According to DFT (r2SCAN), rock-salt holmium nitride has a volume of 14.3 Å³/atom. In the lab, it shows a volume of 14.47 Å³/atom (diffraction).
At the DFT (r2SCAN) level, RhPtGe2 [Pmc21] shows a volume of 15.7 Å³/atom.
At the DFT (r2SCAN) level, Ni₂₅Ge₉ [P3̄] shows a volume of 11.3 Å³/atom.
At the DFT (r2SCAN) level, Fe₃Ni₂Rh [Cmmm] shows a volume of 11.9 Å³/atom.
At the r2SCAN+U level, CdZnCo2F8 [Cmmm] shows a volume of 12.5 Å³/atom.
At the DFT (r2SCAN) level, Sr4Cu [Pm-3m] shows a volume of 47.0 Å³/atom.
According to DFT (r2SCAN), ordered WMnFeGa₀.₅Al₀.₅ [P4̄m2] has a volume of 13.2 Å³/atom.
According to DFT (r2SCAN), BaMg2Pt [Cmcm] has a volume of 26.8 Å³/atom.